HSEsol gives monoclinic BeB2S4 in Pc a volume of 14 Å^3/atom.
r²SCAN+rVV10 gives CrO2 in I-42d a volume of 16 Å^3/atom. As measured, CrO2 (P42/mnm) has a volume of 9.50 Å³/atom (diffraction).
DFT-r2SCAN gives BaCaTi2O6 in I4mm a formation energy of -3.4 eV/atom.
DFT-HSE06 gives tetragonal Be4ZnS5 in I-4m2 a volume of 15 Å^3/atom.
r²SCAN+rVV10 gives orthorhombic Mn2CuSe3 in Cmc21 a formation energy of -0.6 eV/atom.
r²SCAN+rVV10 predicts that orthorhombic Mn3CaTe4 in Fdd2 has a largest site-resolved magnetic moment of 4.42 μB, a magnetisation μ0M of 0.00 T and an energy of the lowest non-ferromagnetic order relative to the ferromagnetic state of -91 meV per magnetic atom.
r²SCANh gives Ac2Mg3P4 in P-6m2 a volume of 26 Å^3/atom.
DFT-HSE06 predicts that orthorhombic Hg3K2S4 in Ibam has a computed minimum vertical gap between the valence and conduction bands of 2.68 eV.
DFT-r2SCAN gives EuCoO3 in Pnma a D_calc of 8.16 g/cm^3, a decomposition energy (negative if stable) of -1 meV atom⁻¹, a crystal binding energy relative to isolated atoms of 5.34 eV/atom and a DOS at the Fermi level of 0.07 per eV per atom.
r²SCAN+rVV10 predicts that monoclinic Sn2Bi3Ag3Se8 in C2/m has a formation energy of -0.3 eV/atom.
r²SCAN+rVV10 predicts that Cs2AgF6 in Cmc21 has a volume of 19 Å^3/atom.
DFT-r2SCAN predicts that PtHf2MoO6 in Cmmm has a volume of 13 Å^3/atom.
r²SCAN+rVV10 predicts that cubic NaK2Sb in F-43m has a formation energy of -0.6 eV/atom.
DFT-PBE gives triclinic Pb2S6O10 in P1 a volume of 19 Å^3/atom.
DFT-PBEsol gives Sm2Mg3Tl in R-3m a Hubbard-I promotion energy of an f electron into empty conduction states of 5.4 eV.
r²SCAN+rVV10 gives monoclinic V3NaSe4 in C2/m a largest site-resolved magnetic moment of 2.21 μB, a magnetisation μ0M of 0.00 T, an absolute DOS spin polarization at EF of 0.0 % and an energy of the lowest non-ferromagnetic order relative to the ferromagnetic state of -45 meV per magnetic atom.